SevenNet-0 (machine-learned potential) run on orthorhombic ZnSr2PAs (space group Cmc21) (remark: without LO-TO splitting) finished: top zone-centre optical mode = 221 cm^-1
r2SCAN run on monoclinic Sn3Ba4Ge9 (space group Cm), uniaxially strained by +1.6% along [001], zero transverse strain finished: electronic density of states near the Fermi level (within about 0.4 eV) = 0.383 states/eV per atom, strain energy per atom = 1.618 meV per atom, uniaxial stress (tension positive) = 1.147 GPa
SCAN run on Cr5Pb (space group Cmmm) (remark: doubtful: it includes the strain energy of another functional's geometry) finished: ΔEf = 0.4 eV/atom
rev-vdW-DF2 run on SiC (space group Imm2) finished: ΔEf = 0.8 eV/atom; vs experiment: SiC (phase not stated): formation enthalpy = -65.3 kJ/mol (298 K, marked uncertain)
r2SCANh run on tetragonal CdKRbO2 (space group I4mm), (001) plane strained biaxially by +1.5% finished: absorption edge at α = 10 μm⁻¹ = 3.912 eV, reflectance R at λ = 589 nm = 8.997 %, index of refraction at 589 nm = 1.857, k at 589 nm = 0.000, index of refraction at 193 nm = 1.277, k at 193 nm = 1.290
HSE06+BSE run on hexagonal antimony pentachloride (space group P63/mmc) finished: lowest direct exciton binding energy = 1.970 eV, lowest bright exciton energy = 1.978 eV
r2SCAN run on rhombohedral VNaS2 (space group R3m), uniaxially strained by -2% along [11-20] (remark: not the ground state; doubtful: the cells may be in different spin or electronic states, so their differences needn't come from the stated change) finished: electronic density of states near the Fermi level (within about 0.2 eV) = 0.302 states/eV per atom, avg. Fermi velocity vF = 1.716 10⁵ m/s, largest atomic spin magnetic moment = 1.902 μB
rev-vdW-DF2 run on beta-lead monoxide (space group Pbcm), (100) plane strained biaxially by +3.6% finished: me* = 0.35 m_0
HSE06 run on monoclinic nickel(II) tungstate, ++−− spin pattern finished: largest atomic spin magnetic moment = 1.696 μB, energy relative to the FM-initialized state = -2.596 meV per Ni atom; vs experiment: NiWO4 (P2/c): ordered moment = 2.25 μB (for Ni, by neutron diffraction, on a single crystal)
r2SCAN run on hexagonal RuSc6Te2 (space group P-62m), uniaxially strained by -0.75% along [1-100] finished: strain energy per atom = -1.735 meV per atom, uniaxial stress (tension positive) = 0.486 GPa
HSE06 run on monoclinic Mn2TiTe6 (space group C2/m) finished: largest atomic spin magnetic moment = 3.822 μB
r2SCAN run on trigonal V2NiCoSb4 (space group P-3m1), (0001) plane strained biaxially by -1.5% finished: length of lattice vector a = 3.697 angstrom, c-axis lattice parameter = 12.12 angstrom, ρ = 8.177 g/cm3, average nearest-neighbour interatomic distance = 2.573 angstrom, min. Ni–1NN distance = 2.549 angstrom, first-shell Ni bond distance (max.) = 2.549 angstrom
PBEsol+SOC run on cubic manganese aluminum (space group Pm-3m), (001) plane strained biaxially by +2.4% finished: magnetic moment per atom = 0.9 μB/atom
PBEsol run on tetragonal NiPdCo2Fe4 (space group P4mm), 6 GPa finished: atomic volume = 11 A^3/atom
mBEEF run on rhombohedral Ti3WTaC5 (space group R3m) finished: calculated band gap Eg = 0.0 eV
PBEsol run on HgB2GeO6 (space group R-3) finished: directionally averaged hole effective mass (harmonic mean) = 1.715 m_0